r2SCAN gives Ge<sub>5</sub>Si<sub>3</sub> in Pmm2 (+1.5% [100] uniaxial strain) a mean atomic volume of 21.9 Å3/atom. MACE-MPA-0 (machine-learned potential) gives In<sub>2</sub>PbHfO<sub>4</sub> in P-3m1 a mean atomic volume of 22.6 Å3/atom. PBE gives Cu<sub>2</sub>TlInSe<sub>4</sub> in I-4 (+2.4% [001] uniaxial strain) a mean atomic volume of 26.2 Å3/atom. PBE gives Zr<sub>3</sub>SiO<sub>8</sub> in C2/m a mean atomic volume of 11.7 Å3/atom. As measured, unstrained CuSe (P63/mmc) has a volume of 19.31 Å³/atom (diffraction). LDA predicts that klockmannite copper(II) selenide (biaxially strained by +1.2% in the (0001) plane) has a mean atomic volume of 19.2 Å3/atom. Experiment gives Au (P63/mmc) a volume of 17.77 Å³/atom (diffraction). r2SCAN gives hcp gold in P6<sub>3</sub>/mmc (remark: doubtful) a mean atomic volume of 17.6 Å3/atom. GFN1-xTB (tight binding) predicts that InGa<sub>5</sub>N<sub>6</sub> in Cm (+1% [100] uniaxial strain) has a mean atomic volume of 13.6 Å3/atom. PBE gives CrMnTe<sub>2</sub> in Imm2 a mean atomic volume of 23.1 Å3/atom. In the lab, unstrained SnO2 (P42/mnm) shows a volume of 11.91 Å³/atom (diffraction). PBEsol gives rutile SnO2 in P42/mnm (+1.5% uniaxial strain along [100]) a mean atomic volume of 12.2 Å3/atom. Measurements on CaO (Fm-3m) at ambient pressure find a volume of 13.92 Å³/atom (300 K, diffraction). rigid-ion Morse (force field) predicts that rock-salt calcium oxide (at p = 6 GPa) has a mean atomic volume of 13.0 Å3/atom. RPBE predicts that GeSi<sub>3</sub> in P3m1 (biaxially strained by -2.4% in the (0001) plane) has a mean atomic volume of 20.8 Å3/atom. PBEsol predicts that GeBiTe<sub>2</sub> in R-3m has a mean atomic volume of 28.4 Å3/atom.